Computed values

Within GW (G0W0@LDA), SnPtS4 in P3m1 is found to have a theoretical Eg (direct) of 2.091 eV.
Experimentally, MgGeN2 (Pna21) has a band gap of 4.28 eV (film, optical transmittance). MgGeN2 in R-3m (+2% biaxial strain in the (0001) plane) was studied in DFT (PBE), where its theoretical Eg (direct) equals 2.508 eV.
ordered Hf0.5Zr0.5O2 in Pmmn was studied in PBE0@PBE, where its theoretical Eg (direct) equals 6.947 eV.
Within DFT (PBE), Al4SbAs3 in P-43m (+0.75% biaxial strain in the (001) plane) is found to have a theoretical Eg (direct) of 0.672 eV.
Within TASK, GaInAsSb in Pmm2 (-1% uniaxial strain along [010]) (remark: doubtful: the gap is so narrow that the bands may be crossed or inverted) is found to have a theoretical Eg (direct) of 0.088 eV.
A sheet of TlI (thallium iodide) was studied in DFT-LDA, where its theoretical Eg (direct) equals 2.393 eV.
Within HSE06@PBE, Cs2YAgF6 in Fm-3m (+4.5% biaxial strain in the (110) plane) is found to have a theoretical Eg (direct) of 5.529 eV.
Within DFT (PBE), ordered Sc0.5Al0.5N in I41/amd is found to have a theoretical Eg (direct) of 1.052 eV.